Measurements on ScN (rock-salt, Fm-3m) find a smallest direct gap of 2.1 eV. GW (G0W0 from PBE) predicts that zinc-blende ScN (#216) has a calculated E_g (direct) of 3.506 eV. HSE06@PBE predicts that Ga3AlP4 (P3m1) has a calculated bandgap of 2.17 eV. PBEsol predicts that ordered Ga0.5In0.5N (#12) (same cell size and shape as ScInN2) has a mean nearest-neighbour distance of 2.105 Å and a mean distance d_avg of the 6 nearest atoms from the Ga site of 2.263 Å. PBEsol gives HfSi3O8 (C2) a ΔE_f of -2.85 eV/atom. PBE+D3(BJ) predicts that BiTe (P-3m1) has a Hill-averaged shear modulus G_H of 24.85 GPa, a Hill Young's modulus E_H of 62.02 GPa, a c11 of 77.80 GPa, a c12 of 19.15 GPa, a c13 of 30.37 GPa and a c33 of 55.24 GPa. PBE gives LaAlO3 (#156) (remark: without LO-TO splitting) a highest phonon wavenumber at q = 0 (without LO–TO splitting) of 729 cm⁻¹. Experiment gives TiS2 (P-3m1) a volume of 19.14 Å³/atom (diffraction). GFN1-xTB (tight binding) gives TiS2 (P-3m1) (remark: doubtful: it relaxed to a cell whose proportions differ from the given one's by over 8%) an atomic volume of 17.3 Å^3/atom. PBE predicts that ordered Na0.5Li0.5AlSe2 (#123) has a ΔE_f of -0.70 eV/atom. rigid-ion Morse (force field) gives ordered Ge0.5Si0.5O2 (#173) (P = 6 GPa) an atomic volume of 15.9 Å^3/atom. r²SCAN+D3(BJ) gives Se3Cl2 (#14) (uniaxially strained by -2.4% along [100]) a maximum first-shell Se–neighbour separation r_max of 2.511 Å and a strain averaged over the two transverse directions of 0.508 %. r2SCAN predicts that ordered WGe0.5Si0.5O4 (#44) has a calculated E_g (direct) of 0.612 eV. PBE predicts that NaLaTi2O6 (P4/mmm) has a bulk elastic modulus of 177 GPa. SevenNet-0+D3(BJ) (machine-learned potential) gives Sc2S3 (C2/m) (-1% uniaxial strain along [010]) a strain-induced change in total energy of 0.623 meV per atom and a uniaxial normal stress (compression negative) of -0.985 GPa. PBE predicts that Pt5InAs (#123) (same cell size and shape as Pt5InSi) (remark: without LO-TO splitting) has a highest phonon wavenumber at q = 0 (without LO–TO splitting) of 244 cm⁻¹. PBE+D3(BJ) gives ordered InTe0.25Se0.5S0.25 (#156) a calculated bandgap of 0.30 eV. r2SCAN gives ordered Hf0.6Ti0.4N (#166) an electronic DOS in a window of about ±0.2 eV centered on the Fermi energy of 0.322 states/eV per atom. PBE gives AlB2-type LuSi2 (under biaxial strain of +0.5% in the (0001) plane) an electronic DOS in a window of about ±0.2 eV centered on the Fermi energy of 0.537 states/eV per atom, a mean Fermi speed of 6.982 10⁵ m/s, a strain-induced change in total energy of 0.346 meV per atom and a direction-averaged in-plane stress σ_ip (positive for tension) of 0.854 GPa. PET-OMAD-S (machine-learned potential) predicts that Zn6SSe5 (#8) (remark: without LO-TO splitting) has a highest phonon wavenumber at q = 0 (without LO–TO splitting) of 301 cm⁻¹. HSE06@PBE predicts that AlSbO4 (#82) (P = 1.5 GPa) has a calculated E_g (direct) of 5.002 eV. MACE-MPA-0+D3(BJ) (machine-learned potential) predicts that ordered InGa0.5Al0.5Se3 (#8) has a bulk elastic modulus of 51 GPa. PET-OMat-S (machine-learned potential) predicts that NbSi4C5 (#156) has a lowest optical phonon frequency at Γ (imaginary shown as negative) of 86.15 cm⁻¹. rev-vdW-DF2 predicts that GeInSbSe4 (#119) has a ΔE_f of -0.23 eV/atom. LDA gives TlAl7 (R-3m) a ρ of 4.611 g cm⁻³, a mean nearest-neighbour distance of 2.807 Å, a lattice constant a of 2.943 Å, a lattice parameter c of 56.65 Å and a mean distance d_avg of the 12 nearest atoms from the Tl site of 3.108 Å. r2SCAN gives TiNb (R-3m) (at 10 GPa) an electronic DOS in a window of about ±0.2 eV centered on the Fermi energy of 1.401 states/eV per atom and a mean Fermi speed of 4.433 10⁵ m/s. PET-OMat-S (machine-learned potential) predicts that SnSi5 (#44) (same cell size and shape as GeSi5) has a bulk elastic modulus of 103 GPa. PBEsol predicts that CoNi4Si10 (#71) (under biaxial strain of -3% in the (100) plane) has a lattice constant a of 3.901 Å, a unit-cell parameter b of 5.180 Å, a lattice parameter c of 18.43 Å, a ρ of 5.125 g cm⁻³, a mean nearest-neighbour distance of 2.261 Å and a d_min(Ni–first shell) of 2.260 Å. When Ag2S (P21/c) is measured, the volume is 18.90 Å³/atom (diffraction). PBEsol predicts that Ag2S (#64) has an atomic volume of 17.7 Å^3/atom. PBE gives elpasolite Cs2NaYCl6 (remark: doubtful) an orientationally averaged effective hole mass (harmonic average) of 1.973 mₑ. optB86b-vdW+U gives Fe2OSe (Cmmm) a total magnetic moment per atom of 0.00 μ_B/atom. SevenNet-l3i5 (machine-learned potential) predicts that Co5Cu3 (#187) (under biaxial strain of +1.2% in the (0001) plane) has an atomic volume of 11.4 Å^3/atom. PBEsol predicts that Na2PdAs2 (Cmcm) has a bulk elastic modulus of 29 GPa. PBE predicts that IrPtO4 (#65) (+2% uniaxial deformation along [100], cell otherwise fixed) has an electronic DOS in a window of about ±0.2 eV centered on the Fermi energy of 0.743 states/eV per atom, a strain-induced change in total energy of 5.392 meV per atom and a uniaxial normal stress (compression negative) of 7.765 GPa.